First-principles data

In the lab, La2O3 (Ia-3) shows a volume of 18.62 Å³/atom (diffraction). Calculations on cubic lanthanum(III) oxide with SevenNet-l3i5 (machine-learned potential) yield an average volume per atom of 18.5 Å3/atom.

With LDA, we obtain for CdSiAsCl (P3m1, no. 156) an average volume per atom of 24.0 Å3/atom.

With r²SCAN, we obtain for Ni2CoMn (Pmmm, no. 47) (under uniaxial strain of -1% in the [001] direction) a magnetic moment per atom of 0.00 μB/atom.

With GGA-PBE, we obtain for a freestanding sheet of Ti2SSe3 an electron work function of 5.40 eV.

Calculations on C40 tantalum disilicide (under uniaxial strain of -1.5% in the [1-100] direction) with GGA-PBE yield a DOS within ~0.2 eV of EF of 0.359 states/eV per atom.

With GGA-PBE, we obtain for AuAsSSe (R3m) (at 3 GPa) a calculated Eg (direct) of 1.418 eV.

With LDA, we obtain for SnGe2O6 (C222) an average volume per atom of 17.9 Å3/atom.

Calculations on GeSiO4 (Cmmm, no. 65) (under uniaxial strain of -2.4% in the [100] direction) with GGA-PBE yield a unit-cell parameter a of 5.979 Å, a b-axis lattice constant of 6.184 Å, a lattice constant c of 2.826 Å, a calculated density of 5.234 g cm⁻³, a nearest-neighbor distance averaged over all atoms of 1.804 Å and a d_min(O–first shell) of 1.772 Å.

When MnB2 (P6/mmm) at ambient pressure is measured, the band gap is 0 eV (a metal, no gap). Calculations on manganese diboride (MnB2) (P6/mmm, no. 191) (external pressure of 10 GPa) with LDA yield a calculated Eg of 0.00 eV.

When TiC (Fm-3m) at ambient pressure is measured, the volume is 10.13 Å³/atom (diffraction). Calculations on rock-salt TiC (Fm-3m) (at 4 GPa) with PET-MAD-S 1.6 (machine-learned potential) yield an average volume per atom of 10.1 Å3/atom.

In experiments on unstrained TiAs (P63/mmc), the band gap is 0 eV (metallic, no gap). Calculations on titanium monoarsenide (TiAs) (Fm-3m, no. 225) ((001)-plane biaxial strain: -4.5%) with r²SCAN yield a calculated Eg of 0.00 eV.

Calculations on NiPdFeMn (Cmmm, no. 65) (external pressure of 1.5 GPa) with LDA yield a DOS spin polarization near EF of -13.05 % and a highest spin moment of any atom of 2.460 μ_B.